[CHGNet 0.3.0 (machine-learned potential)] TaWCo6 (space group P4/mmm), +0.8% biaxial strain in the (001) plane: volume = 11.9 Å³/atom
[GGA-PBEsol] ZrMoP (space group P-62m), +0.8% biaxial strain in the (0001) plane: volume = 15.7 Å³/atom
[MACE-MPA-0+D3(BJ) (machine-learned potential)] spinel Mg2SiO4, under uniaxial strain of -1.6% in the [110] direction: volume = 9.4 Å³/atom; vs observed: unstrained Mg2SiO4 (Fd-3m): volume = 9.36 Å³/atom (diffraction)
[CHGNet 0.3.0 (machine-learned potential)] ordered Mg0.25Zn0.75O (space group Amm2, no. 38), under uniaxial strain of -3% in the [010] direction: volume = 12.7 Å³/atom
[DFT-LDA] TaW3S8 (space group Cm, no. 8): volume = 16.9 Å³/atom
[GGA-PBE] GaAlNP (space group P3m1, no. 156), biaxially strained by +1.6% in the (0001) plane: volume = 16.1 Å³/atom
[DFT-LDA] Cs2AuInBr6 (space group Fm-3m, no. 225): volume = 31.1 Å³/atom
[WC] ordered Cd0.5Hg0.5Se (space group P-4m2, no. 115), biaxially strained by +1% in the (001) plane: volume = 29.4 Å³/atom
[MACE-MPA-0 (machine-learned potential)] Ga2AlAs2Sb (space group P3m1): volume = 25.4 Å³/atom
[Stillinger-Weber (force field)] wurtzite ZnS (space group P6_3mc, no. 186), biaxially strained by -1% in the (0001) plane: volume = 19.6 Å³/atom; vs observed: unstrained ZnS (P63mc): volume = 19.81 Å³/atom (diffraction)
[Stillinger-Weber (force field)] CdZn3S2Se2 (space group P3m1, no. 156), under uniaxial strain of +1.2% in the [1-100] direction: volume = 22.5 Å³/atom
[GFN1-xTB (tight binding)] WMoS2Se2 (space group P3m1, no. 156), under uniaxial strain of -1% in the [11-20] direction: volume = 18.0 Å³/atom
[DFT-LDA] AgCuSn2 (space group P4mm, no. 99): volume = 19.4 Å³/atom
[GGA-PBEsol] Sn3As4 (space group P-43m, no. 215): volume = 27.5 Å³/atom
[PBE+D3(BJ)] ordered Sn0.75Si0.25 (space group P3m1, no. 156), biaxially strained by -3% in the (0001) plane: volume = 30.1 Å³/atom
[GGA-PBE] Pb2TiSnO6 (space group I4mm, no. 107): volume = 14.9 Å³/atom
[PET-OMat-S (machine-learned potential)] Be2Ir4GaAl (space group R-3m), -0.8% biaxial strain in the (0001) plane: volume = 12.5 Å³/atom
[rVV10] Mn2SSe (space group P4mm): volume = 20.9 Å³/atom
[DFT-LDA] CdHg2Te3 (space group Imm2, no. 44): volume = 33.8 Å³/atom
[PBE+D3(BJ)] PbCdI4 (space group R-3m, no. 166): volume = 38.4 Å³/atom
[GGA-PBE] B2Te5 (space group I4/m, no. 87): volume = 27.8 Å³/atom
[SevenNet-0 (machine-learned potential)] La2GaAlO6 (space group C2/m, no. 12), biaxially strained by -1% in the (001) plane: volume = 11.5 Å³/atom
[SevenNet-l3i5+D3(BJ) (machine-learned potential)] ordered CdS0.5Se0.5 (space group R3m, no. 160), biaxially strained by -2% in the (0001) plane: volume = 26.4 Å³/atom
[PET-OMat-S (machine-learned potential)] Sc7YN8 (space group C2/m, no. 12): volume = 11.9 Å³/atom